{"compound": "InGa₃Al₄Se₈", "space_group": "P3m1", "system": "substitutional Fe impurity at the Ga site (Fe_Ga) (site 3 of 3), 1/9 substitution", "method": "LDA", "total magnetic moment per cell [μB]": 3, "largest local spin magnetic moment μ_spin [μB]": 2.848}
{"compound": "Ca₂GaAl", "space_group": "Cmcm", "system": "substitutional In impurity at the Ga site (In_Ga), 1/8 substitution", "method": "HSE06", "DOS within ~0.4 eV of EF [states/eV per atom]": 0.462}
{"compound": "Zn3Ta2O8", "space_group": "C2/c", "system": "B substituting for Zn (site 2 of 2), 1 in 6", "method": "r2SCAN", "calculated largest energy gap near the Fermi level [eV]": 3.284, "calculated E_gap (HOMO-LUMO) [eV]": 0.437, "expt.": "undoped Zn3Ta2O8 (C2/c): band gap = 4.5 eV (powder, UV-Vis diffuse reflectance)"}
{"compound": "LaPd₇", "space_group": "Fm-3m", "system": "substitutional Zr impurity at the La site (Zr_La), 1/4 substitution", "method": "MN15-L", "DOS within ~0.4 eV of EF [states/eV per atom]": 0.897}